{"formula": "Ni-Cu-Zn compound NiCu2Zn", "sg": "P4/mmm", "case": "at 12 GPa", "xc": "r2SCAN meta-GGA", "calculated VBM–CBM gap [eV]": 0.0}
{"formula": "Ga2SeS", "case": "sheet, +3% biaxial strain in its plane", "xc": "PBE+D3(BJ)", "remark": "doubtful", "electron affinity χ [eV]": 4.2}
{"formula": "beta-Ga2O3", "case": "+3% uniaxial strain along [010]", "expt.": "unstrained Ga2O3 (C2/m): volume = 10.44 Å³/atom (273 K, diffraction)", "xc": "GFN1-xTB (tight binding)", "mean atomic volume [Å3/atom]": 11}
{"formula": "Ni-Rh-Al compound NiRhAl2", "sg": "P4/mmm", "xc": "SevenNet-0 (machine-learned potential)", "single-crystal elastic constant C44 [GPa]": 54.31, "ν_VRH": 0.409, "longitudinal sound velocity vl (polycrystalline) [km/s]": 5.690, "transverse wave speed cT in a polycrystalline solid [km/s]": 2.233, "Debye temperature (elastic) [K]": 320.9}